With r2SCAN+rVV10, we obtain for a two-dimensional (2D) nanosheet of ordered Hf₀.₅Zr₀.₅Se₂ in #12 (1L) an ionization potential of 5.84 eV. Calculations on a substitutional Pb impurity at the Zr site (next to 2 C and 4 N) in Zr₄CN₃ in #221 (with 25% lead) with DFT-PBEsol yield a lattice constant a of 4.694 Å, a mean distance from the doped site to its 6 nearest neighbours of 2.347 Å and a change in volume per atom of 7.565 %. Calculations on CuGaSSe in Cc with DFT-PBE yield a lowest optical phonon at the zone centre (negative if imaginary) of 68.77 cm⁻¹. Calculations on a substitutional Li impurity at the Cd site in K₂CdSiSe₄ in #82 (1/4 substitution) with DFT-PBE yield a net spin moment of the cell of 1 μB and a largest spin moment on one atom of 0.056 μB. With r2SCAN+D3(BJ), we obtain for HfPtS₂Se₂ in #6 a mean spacing of the layers of 5.955 Å. Calculations on Ta3NbS8 in Pmm2 with PBE+D3(BJ) (remark: doubtful) yield a density of states within about 0.4 eV of the Fermi level of 0.623 states/eV per atom. Calculations on the (10-10) surface of R8 Si in R-3 (8.9 Å film, hydrogen-capped) with DFT-PBE yield an ionization potential of 4.69 eV. With DFT-PBEsol, we obtain for YInN₂ in #123 a density of states within about 0.4 eV of the Fermi level of 0.043 states/eV per atom. With MACE-MPA-0 (machine-learned potential), we obtain for ordered YTa₀.₅Nb₀.₅O₄ in #5 a bulk modulus of 141 GPa. Calculations on a substitutional Pb impurity at the In site (site 2 of 5) in In₅AlAs₆ in #1 (1/20 substitution) with r2SCAN+rVV10 (remark: doubtful: it includes the strain energy of another functional's geometry) yield a substitution energy of 1.40 eV. Calculations on a neutral Cu interstitial in HfZrTi2O8 in P2 (36-atom cell) with DFT-PBE yield a largest shift of a host atom of 0.109 Å. With r2SCAN+D3(BJ), we obtain for a two-dimensional (2D) nanosheet of In₃AlGa₂Se₃Te₃ (remark: doubtful) an ionization potential of 5.11 eV. Calculations on Mg4SSe3 in P-6m2 with DFT-r2SCAN yield a volume of 23.7 Å³ per atom. With PET-OMAD-S (machine-learned potential), we obtain for In2Ga2As3P in Fmm2 an energy of mixing from InGaP2 and InGaAs2 in the P-4m2 structure of 1.671 meV/atom. Calculations on beta-tin nitride in #176 with HSE06@PBE yield a computed smallest direct gap of 1.310 eV. Experiment gives Sn3N4 (γ, spinel, Fd-3m) a band gap of 1.55 eV. With DFT-PBEsol, we obtain for a (110) slab of gallium phosphide (d_slab = 7.7 Å) a computed band gap of 1.13 eV. Measurements on bulk GaP (F-43m) find a band gap of 2.26 eV (300 K). Calculations on a two-dimensional (2D) nanosheet of MoSTe in #160 (2L) with DFT (LDA) yield a cleavage energy of 0.39 J/m². With PBE+D3(BJ), we obtain for ordered WSe₁.₅Te₀.₅ in #26 (remark: doubtful) a mean electron effective mass of 0.44 electron masses. With DFT-PBEsol, we obtain for a (100) thin film of AuAl (t ≈ 13 Å, outermost Al atoms replaced with Pb) a computed band gap of 0.00 eV. With DFT-PBEsol, we obtain for ordered Sn₀.₅Ge₀.₂₅Si₀.₂₅ in #156 a formation energy of 0.18 eV per atom. Calculations on a (101̄0) slab of hexagonal zinc selenide (d_slab = 10.3 Å) with DFT-PBE yield an ionization potential of 5.61 eV. Measurements on ZnSe (F-43m) find an ionisation energy of 6.7 eV (sum of band gap and electron affinity). With DFT-r2SCAN, we obtain for Ta₃MoWC₅ in #44 (remark: doubtful: the cell and its end members may not have kept one structure) an energy of mixing from Ta3Mo2C5 and Ta3W2C5 in the Immm structure of -1.502 meV/atom. With DFT-PBEsol, we obtain for a two-dimensional (2D) nanosheet of ScSbSeTe₂ (remark: doubtful) an ionization potential of 5.03 eV. With r2SCAN+D3(BJ), we obtain for InGa3Se4 in P3m1 a computed widest gap near the Fermi level of 1.115 eV and a computed gap between filled and empty levels of 1.115 eV. Calculations on In6Sn in C2/m with DFT-PBEsol yield a lattice constant a of 22.48 Å, a lattice constant b of 4.961 Å, a lattice constant c of 3.244 Å, a density of 7.437 g/cm³, a mean distance to the nearest neighbour of 3.198 Å and a β of the conventional cell of 94.52 °. With DFT-PBE, we obtain for a neutral N vacancy in BN in Fmm2 (24-atom cell, N-rich) (remark: doubtful: it includes the strain energy of another functional's geometry) a formation energy of 7.69 eV. Calculations on a (001) thin film of CoAl₅ (roughly 13 Å in thickness, a {111} face of the cubic parent, outermost aluminum substituted with indium) with PW91 yield a density of states within about 0.2 eV of the Fermi level of 0.563 states/eV per atom. Calculations on a (112̄0) slab of C₃Si₅ in #160 (d_slab = 7.9 Å) with MACE-MPA-0 (machine-learned potential) yield a surface energy of 1.25 J/m². Calculations on a neutral vacant Y site in yttrium oxyselenide in #164 (30-atom supercell, referenced to the pure elements) with SevenNet-0 (machine-learned potential) yield a formation energy of 9.33 eV. Calculations on a (001) slab of SrCaGe in #62 (d_slab = 4.6 Å) with PBEsol+D3(BJ) yield an electron affinity of 0.53 eV. With DFT-PBEsol, we obtain for ordered Al₀.₂₅In₀.₇₅As₀.₅Sb₀.₅ in #42 an energy of mixing from In2AsSb and Al2AsSb in the P-4m2 structure of 2.630 meV/atom. With DFT-PBE, we obtain for a neutral vacant Ga site in a sheet of gallium(II) sulfide (36-atom simulation cell, S-rich chemical potentials) a formation energy of 2.14 eV.